DFT results

Crystal, Symmetry, System, lab value, Method, Remark, Result
Ag₂HgGeSe₄, "Pmn2₁, orthorhombic", -, -, HSE06, -, calculated minimum direct band gap 0.592 eV
MgLa₂FeO₆, "R3̄, rhombohedral", -, -, HSE06, -, largest on-site spin moment 1.943 μB
Hf₂TaNbS₈, "P3m1, trigonal", -, -, vdW-DF2, -, D(E) averaged from about 0.4 eV below to about 0.4 eV above EF 0.401 states/eV per atom
Ba₄SnGe₃O₁₂, "P1, triclinic", +1% isotropic strain within the (001) plane, -, HSE06, -, atomic volume 17.7 Å^3/atom
PbMg₂S₃, "P3m1, trigonal", -, -, PBEsol, -, mh* (harmonic average over directions) 1.087 m0
Ti4Mn2Rh4Au2Al3Ga, Fmm2, +3% uniaxial strain along [010], -, HSE06, -, calculated band gap 0.00 eV
PbMn₂Cl₆, "P3̄1m, trigonal", +2% axial strain in the [0001] direction, -, PBEsol, -, length of lattice vector a 6.408 Å; lattice constant c 6.301 Å; D_calc 3.926 g/cm3; average nearest-neighbor distance ⟨dNN⟩ 2.539 Å; smallest first-neighbour distance of manganese 2.494 Å; longest Mn–neighbour distance in the first coordination sphere 2.494 Å
ScAuLiAl, F-43m, -, -, PBEsol, -, C44 90.44 GPa; Poisson's ratio (Voigt–Reuss–Hill average) 0.239; longitudinal wave speed cL in a polycrystal 5.078 km/s; aggregate shear-wave velocity VS 2.972 km/s; elastic Debye temperature θD 388.3 K
CrPt₄, "I4/m, tetragonal", with the lattice vectors of CrRh₄, -, LDA, -, D(E) averaged from about 0.2 eV below to about 0.2 eV above EF 1.102 states/eV per atom
TaRu₄Au, "F4̄3m, cubic", -, -, WC, -, D(E) averaged from about 0.2 eV below to about 0.2 eV above EF 1.377 states/eV per atom
Tl₂LiTiCl₆, "P3̄m1, trigonal", -, -, SevenNet-0 (machine-learned potential), -, G_VRH 4.70 GPa; Hill Young's modulus EH 12.30 GPa; C11 19.49 GPa; C12 7.91 GPa; C13 3.54 GPa; C33 27.11 GPa
LiCo₂SbSe₄, "I4̄2m, tetragonal", -, -, PBEsol, -, D(E) averaged from about 0.2 eV below to about 0.2 eV above EF 0.833 states/eV per atom
MgCoPb, "P4/nmm, tetragonal", -, -, PBEsol, without LO-TO splitting, highest Γ-point phonon frequency 261 1/cm
Pb₃O₄, "Pbam, orthorhombic", +1% isotropic strain within the (001) plane, "unstrained Pb3O4 (P42/mbc): volume 18.20 Å³/atom (293 K, diffraction)", r2SCAN+rVV10, -, atomic volume 16.7 Å^3/atom
Ag₂ZnSiTe₄, "I4̄, tetragonal", -, -, r2SCAN, -, lowest optical-branch frequency at the BZ center (negative for an imaginary mode) 31.90 1/cm
V3FeAl2C2, P3m1, +2% biaxial strain in the (0001) plane, -, SOGGA, -, D(E) averaged from about 0.2 eV below to about 0.2 eV above EF 0.490 states/eV per atom; electron spin polarization in an energy window around EF -24.46 %; largest on-site spin moment 1.595 μB